DFT results

formula; symmetry; system; method; remark; volume [Å³/atom]; experimental value
HfWTe8; P422; -; MACE-MPA-0 (machine-learned potential); -; 30.1; -
beta-lithium antimonide; -; -1.2% (111) biaxial strain; MACE-MPA-0 (machine-learned potential); -; 17.2; unstrained Li3Sb (Fm-3m): volume 17.64 Å³/atom (diffraction)
KHgCl3; Pm-3m; -; PET-OMAD-S (machine-learned potential); -; 28.4; -
PbMgSe2; P3m1; -; PET-OMAD-S (machine-learned potential); -; 31.7; -
SnZnSeTe; R3m; -; DFT-LDA; -; 24.2; -
beta-copper(I) chloride; -; +2% (0001) biaxial strain; GFN1-xTB (tight binding); -; 21.3; unstrained CuCl (P63mc): volume 21.25 Å³/atom (diffraction)
MnFe3; C2/m; +1% (001) biaxial strain; DFT (PBE); doubtful; 11.2; -
PtCdGa4Bi4; C222; under 4.5 GPa; PET-OMat-S (machine-learned potential); -; 24.4; -
Fe3Co2Ni; P2/m; +1% (100) biaxial strain; MACE-MPA-0 (machine-learned potential); -; 11.8; -
Mg2AsI; R3m; at 2 GPa; PET-OMAD-S (machine-learned potential); -; 28.9; -
Li4In2GaAs; R-3m; -; DFT (PBEsol); -; 17.2; -
Ba2SrZr2SnO9; P3m1; +2% biaxial strain in the (0001) plane; MACE-MPA-0 (machine-learned potential); -; 15.3; -